Simulation summary

Crystal	Space group	Case	experimental value	Method	Remark	Result
alpha-quartz silica	P3221	(0001)-oriented surface, 9.1 Å thin film	SiO2 (phase not stated): electron affinity 0.9 eV	PBE+D4	-	electron affinity 4.4 eV
vacancy-ordered double perovskite rubidium hexachlorotellurate	-	-	formation enthalpy -1231 kJ/mol (powder, 298 K, solution calorimetry in hydrochloric acid)	DFT (PBEsol)	doubtful: it includes the strain energy of another functional's geometry	ΔEf -1.3 eV atom⁻¹
Cd1 Hg1 Te2	R3m	(11-20)-oriented surface, 9.2 Å thin film	-	PET-OMat-S+D3(BJ) (machine-learned potential)	-	E_surf 0.3 J m⁻²
MgZn2Se3	P3m1	-	-	hybrid DFT (HSE06)	-	theoretical minimum direct energy gap 2.646 eV
S1 Se1 Zn2	P63mc	-	-	Stillinger-Weber (force field)	-	volume per atom 21 A^3/atom
Si2 Ta1 Ti1	Immm	(100)-oriented surface, 5.4 Å thin film	-	DFT (PBE)	-	E_surf 2.0 J m⁻²
Ag1 F4 K1 Li2	I-4	-	-	DFT (PBE)	-	a 5.540 Å; c-axis lattice parameter 7.392 Å
Ga1 In1 O6 Sc2	R3	neutral In antisite on the Sc site (site 1 of 2), pure-element reservoirs, 40-atom supercell	-	DFT (r2SCAN)	-	formation energy E_f 5.0 eV